DFT results

| Compound | Space group | System | Method | Volume [Å³/atom] | experiment |
|---|---|---|---|---|---|
| potassium calcium trifluoride fluoroperovskite | Pm-3m | - | PET-OMat-S (machine-learned potential) | 18.0 | - |
| fluorite-type Sn2Pt | - | (001)-plane biaxial strain: -1.6% | PBE | 23.5 | unstrained Sn2Pt (Fm-3m): volume = 22.25 Å³/atom (diffraction) |